Calculated properties

Task: estimate the HSE06 result for the (0 0 1) ScBiO3 surface (P21/c) (3.8 Å film).
Answer: ionization energy 6.67 eV

Q: What does HSE06 give for the (0 1 0) MgCu2In2S5 surface (Cm) (3.9 Å film)?
A: The ionization energy is 5.92 eV.

Task: estimate the HISS+SOC result for the (0 1 0) SrAgBiSe3 surface (P21/m) (8.4 Å film).
Answer: ionization energy 5.87 eV

Q: What does optB88-vdW give for a 2D sheet of Ag2HfCl6 (P-31m) (3 layers) (remark: doubtful: the cell may not be fully relaxed)?
A: The ionization energy is 7.17 eV.

Task: estimate the GGA-PBEsol result for the (0 0 1) orthorhombic cesium permanganate surface (4.0 Å film).
Answer: ionization energy 7.21 eV

Q: What does vdW-DF-C09 give for the (0 0 1) NaGaAs surface (C2/m) (21.3 Å film)?
A: The ionization energy is 2.60 eV.

Task: estimate the r²SCAN result for the (11-20) Ga3Al2P2Sb3 surface (R3m) (8.3 Å film).
Answer: ionization energy 5.14 eV

Q: What does LDA give for a 2D sheet of Hf3S3Se2Te?
A: The ionization energy is 5.67 eV.

Q: What does HSE06+D3(BJ) give for a 2D sheet of NpO2F2 (neptunyl(VI) fluoride) (R-3m) (1 layer)?
A: The ionization energy is 9.64 eV.

Q: What does HSE06 give for S replacing Se in a sheet of TeSe2 (1 in 24)?
A: The ionization energy is 5.68 eV.

Q: What does HSE06 give for the (11-20) CsReF6 surface (R-3) (4.0 Å film)?
A: The ionization energy is 7.15 eV.

Q: What does PBEsol+D3(BJ) give for the (11-20) MgBeSe2 surface (P3m1) (5.8 Å film)?
A: The ionization energy is 5.86 eV.

Task: estimate the HSEsol result for the (1 1 0) bialkali antimonide CsK2Sb surface (6.0 Å film).
Answer: ionization energy 2.12 eV
In experiments on CsK2Sb (Fm-3m), the ionisation energy is 2.1 eV (film).

Q: What does HISS give for the (1 0 0) Zn5S4Te surface (I-4) (17.4 Å film)?
A: The ionization energy is 6.63 eV.

Task: estimate the r²SCAN result for a 2D sheet of LaAt3.
Answer: ionization energy 5.77 eV

Task: estimate the HSE06 result for the (1 0 0) TiMnO4 surface (I-4m2) (5.6 Å film).
Answer: ionization energy 7.40 eV

Task: estimate the r2SCAN+D3(BJ) result for the (1 1 0) SrAgBi surface (F-43m) (7.5 Å film).
Answer: ionization energy 3.89 eV

Task: estimate the GGA-PBEsol result for the (11-20) surface of BaRu2O6 (P-31m) (5.3 Å film).
Answer: ionization energy 5.05 eV

Task: estimate the r²SCAN result for the (100) surface of Cs3Rb2I5 (C2/m) (15.3 Å film).
Answer: ionization energy 5.04 eV

Task: estimate the BEEF-vdW result for a 2D sheet of 1T-palladium diselenide (P-3m1) (1 layer).
Answer: ionization energy 5.67 eV

Task: estimate the r²SCAN result for a (1 0 0) slab of In2W3O12 (indium tungstate) (Pbcn) (13.5 Å film).
Answer: ionization energy 8.48 eV

Q: What does MS-B86bl give for a 2D sheet of Cr2Se2ClI (Pmm2) (2 layers) (remark: doubtful)?
A: The ionization energy is 6.14 eV.

Task: estimate the r2SCAN+SOC result for the (111) surface of Ra2Sn (Fm-3m) (9.8 Å film).
Answer: ionization energy 2.12 eV

Task: estimate the WC result for the (010) surface of RbSb (P21/c) (10.7 Å film).
Answer: ionization energy 2.57 eV